DFT results

V3Pd12Cu8P6 [#225]
functional: DFT-PBE
max. atomic spin moment m_s: 2.490 μ_B

Nb3VC3Si [#156]
functional: DFT-PBE
computed energy band gap: 0.0 eV

BaSrMgReO6 [F-43m], -0.75% uniaxial strain along [001]
functional: DFT-PBE
atomic volume: 13 Å^3/atom

TiGeSi2O8 [#71], +2% biaxial strain in (100), no Poisson relaxation
functional: DFT (LDA)
average electron effective mass: 0.96 m_e

LiAuSe [#194]
functional: PBE+D3(BJ)
remark: doubtful: it relaxed to a cell whose proportions differ from the given one's by over 8%
atomic volume: 19 Å^3/atom

GeSi3 [Pm]
functional: DFT-PBE
remark: doubtful
average electron effective mass: 0.39 m_e

SrPbTi2O6 [#123], (001) in-plane biaxial strain of -2%
functional: DFT (r2SCAN)
ε_⊥ (normal to the (001) plane): 1.525 %

ordered Sc0.5Ga0.5N [#123], ε_[100] = -0.8%, uniaxial
functional: DFT (LDA)
atomic volume: 10 Å^3/atom

CdSiAsI [#156]
functional: rev-vdW-DF2
computed energy band gap: 0.0 eV

FeB-type HfSi
functional: rev-vdW-DF2
DOS near E_F (about ±0.2 eV): 0.221 states/eV per atom

Sn2GeSi3N8 [#6], (001) in-plane biaxial strain of +0.5%
functional: DFT-PBEsol
average electron effective mass: 0.33 m_e

MoSSe [#187], pressurized to 2 GPa
functional: PBE+D3(BJ)
remark: without LO-TO splitting
top zone-centre optical mode: 461 cm-1
experiment: MoSSe (P3m1): highest zone-centre phonon 442 cm⁻¹ (film, 1 layer, 10 K, Raman)

NaInSTe [#25]
functional: DFT (LDA)
remark: doubtful
DOS near E_F (about ±0.4 eV): 0.389 states/eV per atom

ordered HgS0.5Se0.5 [#156]
functional: PBEsol+D3(BJ)
remark: doubtful: it includes the strain energy of another functional's geometry
formation energy per atom: -0.2 eV atom⁻¹

MoReS4 [#187]
functional: optB88-vdW
remark: doubtful: it includes the strain energy of another functional's geometry
formation energy per atom: -0.7 eV atom⁻¹

CdZnS2 [P3m1], at 6 GPa
functional: DFT-PBEsol
average electron effective mass: 0.16 m_e